Calculated properties

HfZrO₄ (P4̄m2) was studied in GGA-PBE (remark: doubtful), where its lowest zone-center optical phonon frequency (negative if imaginary) equals 54.31 1/cm.
Cu₂NiCoTi₄ (P4mm) (biaxial ε∥ = +2.4%, (110) plane) was studied in GGA-PBE, where its atomic volume equals 14.4 Å³/atom.
CuInO (C2/c) was studied in GGA-PBEsol, where its atomic volume equals 17.8 Å³/atom.
Within GGA-PBEsol, PdIrFe₂ (P4/mmm) (remark: not the ground state) is found to have a density of states N(E) averaged over approximately EF ± 0.2 eV of 1.129 states/eV per atom, an average vF of 3.030 10⁵ m/s, an electron spin polarization in an energy window around EF of 5.24 % and a highest spin moment of any atom of 2.664 μB.
Hg₄CdMg₃O₈ (Pm) was studied in GGA-PBEsol, where its formation energy from the elements equals -1.21 eV atom⁻¹.
Within r²SCAN, SnGeSi2O8 (Pm) is found to have an atomic volume of 9.2 Å³/atom.
Within PBE0@PBE, SiO2 (C2/c) is found to have a computed minimum direct energy gap of 8.291 eV. As measured, SiO2 (P42/mnm) has an optical gap of 8.75 eV (single crystal, 290 K, optical absorption threshold).
Within MS2, SnPbSe₂ (R3̄m) is found to have an atomic volume of 27.6 Å³/atom.
SnPbCa₂F₈ (P4mm) was studied in PBE+D3(BJ), where its formation energy from the elements equals -3.00 eV atom⁻¹.
Within revPBE, AgAu3O2 (R-3m) (-0.75% biaxial strain in the (0001) plane) is found to have a hole effective mass (harmonic mean over directions) of 0.442 m_e, an energy relative to the unstrained structure of 0.688 meV per atom and a ⟨σ∥⟩ (tension positive) of -0.738 GPa.
Within AM05, Bi₂AlGa (P3m1) is found to have a computed band gap Eg of 0.00 eV.
Si₃Ge₃N₈ (C2) was studied in AM05, where its me* equals 0.39 m_e.
Within GGA-PBE, VNa₃As₂Cl₂ (Fmm2) (external pressure of 1 GPa) is found to have a me* of 0.75 m_e.
TaSTe (R3m) was studied in PBE+D3(BJ), where its density ρ equals 8.594 g/cc, its mean nearest-neighbor separation equals 2.574 Å, its cell length a equals 3.466 Å, its lattice constant c equals 18.97 Å and its average distance from the Ta site to its 6 nearest neighbors equals 2.631 Å.
diamond-structure Pb (Fd-3m) was studied in GGA-PBEsol, where its atomic volume equals 41.1 Å³/atom. Experimentally, Pb (Fm-3m) has a volume of 30.33 Å³/atom (diffraction).
Within GGA-PBEsol, GaInCu₂O₄ (P3̄m1) is found to have a C33 of 413.9 GPa and a C44 of 22.59 GPa.
Within LAK, CdCs₂SeSO₆ (R3m) (external pressure of 3 GPa) is found to have a me* of 0.68 m_e.
Within GGA-PBEsol, Al₂Sc₂YN₅ (R3m) (biaxial ε∥ = -2%, (0001) plane) is found to have an energy relative to the unstrained structure of 13.93 meV per atom and a ⟨σ∥⟩ (tension positive) of -10.61 GPa.
Within PET-OMat-S (machine-learned potential), La2ScAlO6 (R-3) (+0.5% uniaxial strain along [1-100]) is found to have an atomic volume of 12.3 Å³/atom.
Mo₄Se₃Te₅ (Pm) (biaxial ε∥ = -3%, (001) plane) was studied in PBE+D2 (remark: doubtful), where its me* equals 0.44 m_e.
SnO₂ (P4₂/nmc) was studied in LDA, where its lowest zone-center optical phonon frequency (negative if imaginary) equals -54.62 1/cm.
Within GGA-PBEsol, GdYO₃ (P3m1) (uniaxial [11̄00] strain of +2%) is found to have a cell length a of 3.714 Å, a lattice constant c of 5.796 Å, a density ρ of 7.178 g/cc, a mean nearest-neighbor separation of 2.274 Å, a shortest center-to-vertex distance in the Gd coordination polyhedron of 2.223 Å and a maximum first-shell bond length around gadolinium of 2.639 Å.
Within GGA-PBEsol, Al₂Pd₂ZrHf (P6̄2m) is found to have a computed band gap Eg of 0.00 eV.
Within SevenNet-0 (machine-learned potential), Ti2CN (P4/mmm) (at 6 GPa) is found to have an atomic volume of 9.6 Å³/atom.